First-principles data

When Hf2SnS2Se4 (#156) (under uniaxial strain of +2% in the [11-20] direction) is calculated with MACE-MPA-0+D3(BJ) (machine-learned potential), the lowest optical phonon at the zone centre (negative if imaginary) is 15.21 cm⁻¹.
We ran PET-OMAD-S+D3(BJ) (machine-learned potential) on CaMgPCl (#166) (remark: without LO-TO splitting) and found that its highest zone-center phonon is 347 cm⁻¹.
We ran DSH on Sr2TlInBr5Cl (#1) and found that its theoretical band gap is 5.56 eV.
When Ru4As6BiP (Cm) is calculated with r2SCAN-L (remark: doubtful: it includes the strain energy of another functional's geometry), the formation energy is -0.30 eV per atom.
We ran MACE-MPA-0 (machine-learned potential) on intermetallic TiAu2 (#139) (under uniaxial strain of +0.8% in the [100] direction) (remark: without LO-TO splitting) and found that its highest zone-center phonon is 201 cm⁻¹.
When MgCuAl (Imma) is calculated with PET-OMAD-S (machine-learned potential), the bulk modulus is 83 GPa.
When intermetallic ScNi4Ga (#65) is calculated with optB86b-vdW, the density of states within about 0.2 eV of the Fermi level is 0.611 states/eV per atom.
We ran HSE06 on the calcium sulfide CaS2 (#140) (constrained to the BaS2 lattice) and found that its theoretical smallest direct gap is 2.701 eV.
We ran vdW-DF3-opt2 on the barium rhenium hydride Ba2ReH7 (#8) and found that its hole mass (harmonic mean over directions) is 3.076 m_e.
We ran HISS+SOC on Ba4BiAsO8 (#65) (ε = +1.5% along [100], all other strain components zero) and found that its theoretical band gap is 2.93 eV.
When the silver lead bromide AgPb2Br5 (#15) (P = 1.5 GPa) is calculated with r²SCAN, the static dielectric constant is 36.9.
We ran HSE06 on the lanthanum tin telluride La2Sn2Te (#166) and found that its density of states within about 0.2 eV of the Fermi level is 0.318 states/eV per atom.
When L12-ordered Fe3Pt (-2.4% (110) biaxial strain) is calculated with LDA (VWN), the density of states within about 0.2 eV of the Fermi level is 1.193 states/eV per atom, the mean Fermi velocity is 2.896 10⁵ m/s, the spin polarisation near the Fermi level is -45.85 % and the largest spin moment on one atom is 2.657 μB. In the lab, unstrained Fe3Pt (Pm-3m) shows an ordered moment of 2.7 μB (for Fe).
We ran r2SCAN+D3(BJ) on ZrTiPSe2 (P2/m) and found that its theoretical band gap is 0.00 eV.
We ran SevenNet-l3i5+D3(BJ) (machine-learned potential) on hexagonal delafossite YCuO2 and found that its volume is 15.4 Å³ per atom.
When intermetallic LiCaRuGa3 (#160) (-0.75% (0001) biaxial strain) is calculated with PBEsol, the density of states within about 0.2 eV of the Fermi level is 0.608 states/eV per atom, the energy relative to the unstrained cell is 0.879 meV/atom and the mean in-plane stress, positive in tension is -1.128 GPa.
We ran PBEsol on the cadmium zinc telluride CdZn3Te4 (#156) and found that its lowest optical phonon at the zone centre (negative if imaginary) is 28.11 cm⁻¹, its mean lattice thermal conductivity at 300 K is 5.799 W/(m K), its lattice thermal conductivity across the c axis at 300 K is 6.277 W/(m K), its lattice thermal conductivity along the c axis at 300 K is 4.844 W/(m K) and its mean lattice thermal conductivity at 300 K with a single isotope of each element is 5.945 W/(m K).
We ran PBEsol+D3(BJ) on intermetallic SrCu5 (#216) and found that its density of states within about 0.4 eV of the Fermi level is 0.474 states/eV per atom.
We ran rev-vdW-DF2 on As4Se3 (#166) (under uniaxial strain of +0.75% in the [1-100] direction) and found that its theoretical band gap is 0.00 eV.
When Sn4GeTe5 (#79) is calculated with r2SCAN+rVV10, the theoretical band gap is 0.56 eV.
When the platinum manganese selenide PtMnSe4 (#10) is calculated with rVV10 (remark: not the ground state), the magnetic moment is 0.47 μB per atom.
We ran PBEsol on the sodium copper antimonide Na5CuSb2 (#166) (remark: doubtful) and found that its mean electronic relative permittivity is 9.745, its mean lattice thermal conductivity at 300 K is 0.636 W/(m K), its lattice thermal conductivity across the c axis at 300 K is 0.586 W/(m K), its mean lattice thermal conductivity at 300 K with a single isotope of each element is 0.636 W/(m K) and its long-wavelength refractive index (mean over directions) is 3.122.
We ran r²SCAN on intermetallic VAuGa (#189) (remark: not the ground state) and found that its density is 10.84 g/cm³, its mean distance to the nearest neighbour is 2.653 Å, its lattice constant a is 7.379 Å, its lattice constant c is 3.096 Å and its mean distance from the Au site to its 11 nearest neighbours is 2.792 Å.
When intermetallic TaRhCo (#194) (biaxially strained by +3% in the (0001) plane, cell otherwise fixed) is calculated with WC, the density of states within about 0.2 eV of the Fermi level is 1.021 states/eV per atom.